Simulation summary

## Mg(SCN)$_2$ (magnesium thiocyanate) (space group P2$_1$/c)
r2SCAN meta-GGA results
volume: 19 A^3/atom

## CdClF (space group P4/nmm)
rev-vdW-DF2 results
volume: 16 A^3/atom

## chalcopyrite CuBSe$_2$ (space group I$\bar{4}$2d)
r2SCAN+rVV10 results
volume: 17 A^3/atom

## ScAuGe (scandium gold germanide) (space group P$\bar{6}$m2)
r2SCAN meta-GGA results
volume: 19 A^3/atom
measured: ScAuGe (P63mc): volume 18.34 Å³/atom (diffraction)

## OsRhAl2 (space group I4/mmm)
r2SCAN meta-GGA results
volume: 13 A^3/atom

## K$_2$Sr$_2$N (potassium strontium nitride) (space group R$\bar{3}$m)
r2SCAN+rVV10 results
volume: 41 A^3/atom

## Cs$_2$NiH$_6$ (cesium nickel hydride) (space group Fm$\bar{3}$m)
r2SCAN+rVV10 results
volume: 18 A^3/atom

## MgGaGe (magnesium gallium germanide) (space group P$\bar{6}$2m)
r2SCAN meta-GGA results
volume: 19 A^3/atom